Simulation summary

We ran PBE on N at a substitutional site in hexagonal-diamond Ge (-2% equibiaxial strain parallel to (0001), N doping level 6.25%) and found that its lattice parameter along the a axis is 3.983 Å, its c is 6.510 Å, its average nearest-neighbor distance at the 4-coordinate dopant site is 2.170 Å and its volume change per atom is -3.396 %. When InSc4GaN6 (Cmmm) is calculated with PBEsol, the mean atomic volume is 11.2 Å3/atom. When the (111) L12 MnPt3 surface (6.7-Å-thick slab) is calculated with revPBE, the density of states N(E) averaged over approximately EF ± 0.2 eV is 1.065 states/eV per atom, the near-EF spin polarization is -2.84 % and the highest spin magnetic moment among all atomic sites is 4.010 μB. When a P atom occupying an O lattice site in Ti2N2O (Cmc21) (1 of 6 replaced) is calculated with PBEsol+U, the cell spin magnetic moment is 1 μB and the highest spin magnetic moment among all atomic sites is 0.646 μB. When a (100) film of TaMo (about 10 Å thick, with W for the outermost Ta) is calculated with vdW-DF-cx, the density of states N(E) averaged over approximately EF ± 0.2 eV is 1.522 states/eV per atom. When Bi2TeSSe (Pm) is calculated with r²SCAN+D4 (remark: doubtful: it includes the strain energy of another functional's geometry), the mixing enthalpy with respect to P2/m Bi2Te2Se and P2/m Bi2S2Se is 25.50 meV/atom. When the (100) In4AlP2As3 surface (C2) (9.4-Å-thick slab) is calculated with SCAN, the calculated E_gap is 1.12 eV. We ran PBEsol on In2Al2N3As (Cm) and found that its ΔEf is -0.44 eV atom⁻¹. When ordered In0.75Ga0.25Bi (I-42m) is calculated with r²SCAN+D3(BJ), the density of states N(E) averaged over approximately EF ± 0.2 eV is 0.237 states/eV per atom. When FeCo2 (P-6m2) is calculated with EAM (force field), the mean atomic volume is 11.2 Å3/atom. We ran LDA on the (001) rock salt KCl surface (12.5-Å-thick slab) and found that its conduction band minimum below the vacuum level is 1.41 eV. Experiment gives KCl (Fm-3m) an electron affinity of 0.38 eV (single crystal, additively coloured crystal with K colloids, 300-450 C, assuming metal work function 2.2 eV, electronic conductivity temperature dependence). When SnGeSb2Se2Te3 (Cm) is calculated with SevenNet-0 (machine-learned potential) (remark: doubtful: the cell and its end members may not have kept one structure), the mixing enthalpy with respect to Cm Ge2Sb2Se2Te3 and Cm Sn2Sb2Se2Te3 is -7.653 meV/atom. When MgTiO3 (C2/m) is calculated with MACE-MPA-0 (machine-learned potential), the mean atomic volume is 10.8 Å3/atom. Experiment gives MgTiO3 (R-3) a volume of 10.25 Å³/atom (diffraction). We ran PBE on neutral Ir on the Al site in IrPtAl2 (P4/mmm) (32-atom cell, chemical potentials of the pure elements) and found that its defect formation enthalpy ΔHf is 1.93 eV. When the (11-20) AlBN2 surface (R3m) (8.6-Å-thick slab) is calculated with HSE06@PBE, the calculated lowest direct band-gap energy E_dir is 3.835 eV. We ran LDA on a neutral N vacancy (next to 3 Ga and 1 In) in ordered In0.5Ga0.5N (R3m) (28-atom cell, chemical potentials of the pure elements) (remark: doubtful: it includes the strain energy of another functional's geometry) and found that its defect formation enthalpy ΔHf is 2.97 eV.